Calculated properties

Formula & Symmetry & Case & Method & Remark & Result & experiment \\
\hline
hexagonal NiMg$_{2}$ & P6$_{2}$22 & (10$\bar{1}$0) biaxial strain, ε = -2.4% & EAM (force field) & - & volume 18.8 Å³/atom & unstrained NiMg2 (P6222): volume = 17.25 Å³/atom (diffraction) \\
ordered Sn$_{0.4}$Si$_{0.6}$O$_{2}$ & C2 & same cell size and shape as Ge$_{2}$Si$_{3}$O$_{10}$ & PBE & - & mean electron effective mass 0.88 m_e & - \\
ordered SnS$_{1.25}$Se$_{0.75}$ & P3m1 & (0001) biaxial strain, ε = +2% & LDA & doubtful: the gap is so narrow that the bands may be inverted & hole mass (harmonic mean over directions) 0.676 m_e & - \\
Co$_{3}$IrSi$_{4}$ & R3 & - & PBE & - & formation energy -0.59 eV/atom & - \\